DFT results

When La3Fe5O12 garnet is calculated with HSE06, on the structure from r2SCAN, the ε_∞ (HSE06) is 4.68.

When NiFeO(PO4) [Pnma] is calculated with a learned potential, on slabs that it relaxed and DFT didn't, the Wulff-averaged surface energy from slabs optimized by a machine learning interatomic potential without DFT relaxation is 1.26 J m⁻², the percentage area of the dominant form in the equilibrium habit, from slabs optimised with a machine-learned interatomic potential and not DFT is 23 %, the Wulff shape flatness (MLIP-relaxed slabs, no DFT relaxation) is 1.44, the Wulff shape elongation (MLIP-relaxed slabs, no DFT relaxation) is 1.04 and the sphericity of the equilibrium crystal shape from slabs relaxed with a machine-learning potential rather than DFT is 0.90.

We ran r2SCAN meta-GGA on ZrIr7N16 [P1] and found that its E_form is 0.20 eV/atom.

When B2 NiGa is calculated with DFT-LDA, the atomic volume is 11.5 Å³/atom. In the lab, NiGa (Pm-3m) shows a volume of 12.02 Å³/atom (diffraction).

We ran RPA, on RPBE's structures on the ScNi(110) surface [Pm-3m] and found that its ΔE_H* (RPA) is -0.76 eV, its CO adsorption energy E_ads calculated within the random-phase approximation (RPA) is -1.65 eV and its RPA relative adsorption energy E_ad(H) − E_ad(CO) is 0.90 eV.

We ran r2SCAN+rVV10 on ScGa3N4 [Cm] and found that its magnetic moment is 0.00 μB per atom.

When the hexagonal perovskite Ba5Nb4O15(0001) surface is calculated with G₀W₀@r2SCAN, with the vacuum from r2SCAN, the ionization energy (G0W0) is 6.13 eV and the electron affinity from one-shot GW is 1.62 eV.

We ran RPBE on the Nb4GaB(010) surface [Cmcm] (slab: large) and found that its DFT (RPBE) adsorption energy for O* is -2.056 eV.

We ran r2SCAN meta-GGA on MgWO4 [Cmmm] and found that its shear modulus μ is 85 GPa and its Young's modulus is 217 GPa.

When the Ta6Al7(01-12) surface [R-3m] (slab: large) is calculated with r2SCAN meta-GGA, the adsorption energy E_ads of H at the r2SCAN level is -0.78 eV.

We ran a learned potential, on slabs that it relaxed and DFT didn't on Sr5In2Bi6 [Pbam] and found that its Wulff-averaged surface energy from slabs optimized by a machine learning interatomic potential without DFT relaxation is 0.56 J m⁻², its percentage area of the dominant form in the equilibrium habit, from slabs optimised with a machine-learned interatomic potential and not DFT is 35 %, its Wulff shape flatness (MLIP-relaxed slabs, no DFT relaxation) is 1.315, its Wulff shape elongation (MLIP-relaxed slabs, no DFT relaxation) is 1.15 and its sphericity of the equilibrium crystal shape from slabs relaxed with a machine-learning potential rather than DFT is 0.93.

We ran r2SCAN+rVV10 on the (0001) surface of K3Sc(PO4)2 [P-3m1] (remark: the crystal distorts in a learned potential) and found that its semi-local DFT electron affinity (EA) is 1.01 eV and its semi-local DFT ionization potential (IP) is 5.73 eV.